tetragonal MgYPd5AsP [P4mm] / r2SCAN-L / density of states within about 0.2 eV of the Fermi energy 0.248 states/eV per atom
HfZr2PtAu2Al3 [Amm2] / rSCAN / density of states within about 0.2 eV of the Fermi energy 0.339 states/eV per atom
tetragonal Cr2Fe5Ni [I4/mmm] / PET-OMat-S (machine-learned potential) (remark: without LO-TO splitting) / top zone-centre optical mode 304 cm-1
BiSO [I4/mmm] / SevenNet-0 (machine-learned potential) / atomic volume 19.3 Å³ per atom
L12 LaSn3 / PBEsol / lattice parameter a 4.730 angstrom / volumetric mass density 7.766 g/cm3 / ⟨d_NN⟩ 3.345 angstrom [experiment: a = 4.774 Å (quoted from Gambino et al.)]
trigonal ScAl3S4F4 [P3m1], lattice parameters set to Al3GaS4F4 values / GAM (remark: doubtful) / electron band mass 1.31 mₑ
tetragonal Ta2TiNb12 [I4/m], -1.5% [001] uniaxial strain / HSEsol / theoretical electronic band gap 0.00 eV
orthorhombic Sr2CaBi2 [Cmc21], under biaxial strain of +3% in the (001) plane, other dimensions fixed / PBEsol / strain energy E_s 14.12 meV per atom / mean in-plane stress (negative in compression) 2.066 GPa